Computed values

According to HSE12s+SOC, Sb₂AsSe₂ in #12 has a computed smallest valence-to-conduction band gap at the same k-point of 0.481 eV. According to HSE06 hybrid DFT, Y₇Pd₂S₂ (010) in #44 (slab thickness = 22.3 Å) has a computed band gap of 0.00 eV. At the r2SCAN meta-GGA level, an iron dopant on a zinc site in B3 ZnO (1 out of 16) shows an a of 4.561 angstrom and an atomic volume change ΔΩ/Ω_0 of 0.521 %. According to r²SCAN+SOC, the (110) surface of TaMo8 in I4/mmm (13.3 Å film) has a surface formation energy of 3.05 J/m². According to vdW-DF-cx, the (11-20) surface of SrCu3 in R-3m (8.3 Å film) has an E_vac − E_F of 3.19 eV. At the DFT (PBEsol) level, a neutral As-on-P antisite (site 6 of 6) in Ga7P6As in Cm (28-atom cell, from the pure elements) (remark: doubtful: it relaxed to a cell whose proportions differ from the given one's by over 8%) shows a defect formation energy of 0.23 eV. At the HSE06 hybrid DFT level, a gallium dopant on a selenium site in Ag₂SeO₃ in #14 (1 out of 8) shows a computed widest gap in the density of states around E_F of 1.533 eV, a computed HOMO-LUMO gap of 1.359 eV, a total magnetization of the cell of 1 Bohr magnetons and a maximum spin magnetic moment on a single atom of 0.379 Bohr magnetons. When undoped Ag2SeO3 (P21/c) is measured, the band gap is 3.72 eV (powder, diffuse reflectance). At the HISS level, Hf₄TaNbSe₆Te₆ in #1 (remark: doubtful: it includes the strain energy of another functional's geometry) shows an excess enthalpy over a mechanical mixture of Cm Hf₂TaSe₃Te₃ and Cm Hf₂NbSe₃Te₃ of -1.237 meV/atom. According to DFT (PBEsol), a gold dopant on a copper site in chalcopyrite CuInSe₂ in #122 (1 out of 8) has a computed HOMO-LUMO gap of 0.000 eV. At the PET-MAD-S 1.6 (machine-learned potential) level, Sc₃Pd₂ in #127 shows a C44 of 34.68 GPa and a polycrystalline Poisson's ratio ν (Hill average) of 0.422. At the HSE06 hybrid DFT level, Au₂Ag₂SnBi (100) in #107 (slab thickness = 8.3 Å) shows a N(E) within ~0.2 eV of E_F of 0.345 states/eV per atom. According to MACE-MPA-0 (machine-learned potential), Sc₂Ag₃Ga₂ (100) in #65 (slab thickness = 10.3 Å) has a surface formation energy of 1.07 J/m². According to TM, a neutral vacant cobalt site (site 2 of 2) in Co₃C₂Se₂O₁₀ in #12 (34 atoms per supercell, pure elements as reference) (remark: doubtful: it includes the strain energy of another functional's geometry) has a defect formation energy of 3.16 eV. At the HSE06 hybrid DFT level, Mn₂Co₂SiGe in #187 shows a N(E) within ~0.2 eV of E_F of 0.204 states/eV per atom, a spin polarization around the Fermi energy of 11.06 % and a maximum spin magnetic moment on a single atom of 3.697 Bohr magnetons. At the DFT-LDA level, Ag₂CdGeSe₃Te in #38 (remark: doubtful: it includes the strain energy of another functional's geometry) shows a formation energy per atom of -0.08 eV/atom. At the MACE-MPA-0 (machine-learned potential) level, Zr₃Ni₄Ge₄ in #71 shows a Voigt–Reuss–Hill shear modulus of 88.23 GPa, an isotropic Young's modulus in the Voigt–Reuss–Hill (VRH) scheme of 223.5 GPa, a polycrystalline Poisson's ratio ν (Hill average) of 0.266, a polycrystalline longitudinal elastic wave velocity v_l of 5.925 km/s, a speed of sound (shear waves, polycrystal) of 3.344 km/s and a Debye temperature from elastic constants of 446.2 K. According to DFT-LDA, a selenium dopant on a tellurium site (site 1 of 2) in Sc₄SbTe₃ in #12 (1 out of 18) (remark: doubtful: it includes the strain energy of another functional's geometry) has an energy of substitution of -0.79 eV. According to SOGGA, a neutral vacant magnesium site (next to 12 Mg) in Mg₃Zr in #123 (cell size N_atoms = 48) has a N(E) within ~0.4 eV of E_F of 0.654 states/eV per atom. According to SOGGA, Hf₃Zr₂C₂N₃ (110) in #107 (slab thickness = 9.1 Å) has an E_vac − E_F of 2.69 eV. According to HSEsol, a nitrogen dopant on a sulfur site in MoSTe in #186 (1 out of 8) has a computed HOMO-LUMO gap of 0.000 eV. According to r2SCAN meta-GGA, a potassium dopant on a lanthanum site in Mg₂LaAs₂ in #164 (1 out of 9) has an a of 4.383 angstrom, a cell length c of 7.299 angstrom, an average distance from the dopant site to its 6 nearest neighbors of 3.229 angstrom and an atomic volume change ΔΩ/Ω_0 of 0.736 %. According to DFT (PBEsol), an indium dopant on a gold site in MgAu₂Sn in #123 (1 out of 16) has an energy of substitution of 0.82 eV. At the r²SCAN0 level, enargite-type Cu₃PSe₄ shows a computed widest gap in the density of states around E_F of 1.921 eV and a computed HOMO-LUMO gap of 1.921 eV. Experimentally, it has a band gap of 1.35 eV (optical band gap). According to DFT (PBEsol), a (010) film of Hf3Ti2In (about 13 Å thick ({110} on the underlying tetragonal axes), with Mn for the outermost Ti) has a total magnetic moment per atom of 0.45 μ_B/atom.